We ran LDA+U on HgGa2SSe3 [P1] and found that its calculated smallest direct gap is 0.942 eV. We ran GGA-PBEsol on the Rh-Ni compound Rh2Ni3 [I4/mmm, #139] (remark: without LO-TO splitting) and found that its highest zone-center phonon is 272 cm-1. When Heusler SnCo2Zr is calculated with r²SCAN, the magnetic moment is 0.50 μB/atom. In experiments on it, the saturation moment per atom is 0.453 μB (Heusler). We ran HSE on BaHSI [P6_3mc, #186] and found that its formation energy is -1.47 eV/atom. We ran r²SCAN on the Ti-Co-Au compound Ti6CoAu [I4/mmm, #139] and found that its volume is 15.9 Å³/atom. When the Nb-Fe-Ni compound Nb2FeNi9 [P4/mmm, #123] is calculated with MACE-MPA-0 (machine-learned potential), the elastic constant C44 is 105.9 GPa, the Poisson's ratio (Hill average) is 0.316, the longitudinal speed of sound in a polycrystal is 6.070 km/s, the transverse speed of sound in a polycrystal is 3.152 km/s and the elastic Debye temperature is 456.9 K. We ran rev-vdW-DF2 on SiS3 [P2_1/m, #11] (at a pressure of 1.5 GPa) and found that its density of states within about 0.2 eV of the Fermi level is 0.312 states/eV per atom. We ran HSE12 on β′-MoO3 [P2_1/c, #14] (at a pressure of 4.5 GPa) and found that its calculated band gap is 3.49 eV. In experiments on MoO3 (orthorhombic layered, Pnma) at ambient pressure, the band gap is 3.0 eV. We ran PET-OMat-S (machine-learned potential) on the Co-Pd-Ni compound CoPdNi4 [C2/m, #12] (+3% axial strain in the [100] direction) and found that its energy relative to the unstrained cell is 4.669 meV/atom and its uniaxial stress, positive in tension is 4.404 GPa. We ran r²SCAN on Nb4Ir3Rh [Pmmm] and found that its formation energy is -0.56 eV/atom. When ordered PtSe0.125S0.875 [P1, #1] (-0.8% axial strain in the [010] direction) is calculated with HSE, the longest distance from S to its first shell of neighbours is 2.370 Å and the mean transverse strain is 0.276 %. When the Sc-Au-Cu-Zn compound Sc4AuCu2Zn [R-3m, #166] is calculated with GGA-PBEsol (remark: without LO-TO splitting), the highest zone-center phonon is 233 cm-1. We ran GGA-PBEsol on the Mg-Sc-Al compound MgScAl6 [P4/mmm, #123] and found that its volume is 17.2 Å³/atom. We ran HSE on AlInGaScN4 [Pm, #6] and found that its calculated smallest direct gap is 2.889 eV. We ran rev-vdW-DF2 on mercury nitride (HgN6) [P2_1/c, #14] (+1.5% (100) biaxial strain) and found that its calculated smallest direct gap is 2.428 eV. When TeAsBr [P3m1, #156] is calculated with PET-OMat-S+D3(BJ) (machine-learned potential), the formation energy is -0.36 eV/atom. We ran GGA-PBEsol on cadmium manganese selenide (CdMnSe2) [Cm, #8] (+0.8% (001) biaxial strain) and found that its electron effective mass is 0.15 m_e. When Ta4Os [I4/m] is calculated with GGA-PBEsol, the density of states within about 0.2 eV of the Fermi level is 0.584 states/eV per atom, the shear modulus (Hill average) is 94.24 GPa, the Young's modulus (Hill average) is 250.8 GPa, the elastic constant C11 is 355.0 GPa, the elastic constant C12 is 174.8 GPa and the elastic constant C13 is 197.9 GPa. When cadmium zirconium nitride (CdZrN2) [P3m1, #156] (at the lattice parameters of ZnZrN2) is calculated with r²SCAN, the mean distance to the nearest neighbour is 2.083 Å and the mean distance from the Cd site to its 4 nearest neighbours is 2.172 Å. When cadmium zirconium oxide (Cd2Zr3O8) [C2/m, #12] is calculated with SCAN, the calculated band gap is 3.67 eV. We ran r²SCAN on palladium cadmium antimonide (Pd5CdSb) [P4/mmm, #123] and found that its formation energy is -0.40 eV/atom. We ran rVV10 on C2H4N2S2 [P2_1/c, #14] and found that its volume is 12.1 Å³/atom. When the Rb-Cd-Bi compound RbCd4Bi3 [P4/mmm, #123] is calculated with GGA-PBEsol (remark: doubtful), the density of states within about 0.2 eV of the Fermi level is 0.205 states/eV per atom. We ran HSE06+D3 on ordered GaSe0.5S0.5 [Cm, #8] (-2% axial strain in the [100] direction) and found that its calculated smallest direct gap is 2.641 eV, its energy relative to the unstrained cell is 2.178 meV/atom and its uniaxial stress, positive in tension is -1.409 GPa. We ran HSE on SnGe3Se3Te [Amm2, #38] (-1% (100) biaxial strain) and found that its longest distance from Se to its first shell of neighbours is 3.325 Å and its strain normal to the (100) plane is 0.540 %. When the Fe-Ga-Al compound Fe5GaAl2 [P4/mmm, #123] is calculated with GGA-PBEsol, the density of states within about 0.4 eV of the Fermi level is 1.050 states/eV per atom, the spin polarisation near the Fermi level is -28.06 %, the largest spin moment on one atom is 2.197 μB and the energy relative to the I4/mmm order is 1.612 meV/atom. We ran vdW-DF3-opt1 on lithium zinc chloride (LiZnCl3) [Cmc2_1, #36] (remark: doubtful: it includes the strain energy of another functional's geometry) and found that its formation energy is -1.58 eV/atom. We ran GGA-PBEsol on the Ta-Co-Al-Ga compound Ta2Co12AlGa [I4/mmm, #139] and found that its density of states within about 0.4 eV of the Fermi level is 1.227 states/eV per atom, its spin polarisation near the Fermi level is -57.29 % and its largest spin moment on one atom is 1.500 μB. When CH4N2Se [P-42_1m, #113] is calculated with rVV10, the electron effective mass is 1.76 m_e. When CdI2-type HfTe2 (under +2.25% shear between [1-100] and [11-20]) is calculated with LDA, the density of states within about 0.2 eV of the Fermi level is 0.282 states/eV per atom, the mean Fermi velocity is 4.282 10⁵ m/s, the energy relative to the unstrained cell is 1.593 meV/atom and the shear stress is 0.822 GPa. When the Y-Sn compound YSn3 [I4/mmm, #139] is calculated with HISS, the calculated band gap is 0.00 eV. When NiAs-type MgTe [P63/mmc] is calculated with r²SCAN, the volume is 26.3 Å³/atom. In the lab, MgTe (P63mc) shows a volume of 33.00 Å³/atom (diffraction).